Calculated properties

When Bi(TeO₃)F in No. 14 is calculated with r²SCAN+D4, the atomic volume is 15.4 Å3/atom. When LiMgSi in P-62m is calculated with DFT-r2SCAN, the atomic volume is 17.5 Å3/atom. Experimentally, SrAgAs (P63/mmc) has a volume of 24.55 Å³/atom (diffraction). When SrAgAs in No. 194 is calculated with r²SCAN+rVV10, the atomic volume is 24.4 Å3/atom. When K₃BC₂N₂ in No. 139 is calculated with r²SCAN+rVV10, the atomic volume is 17.9 Å3/atom.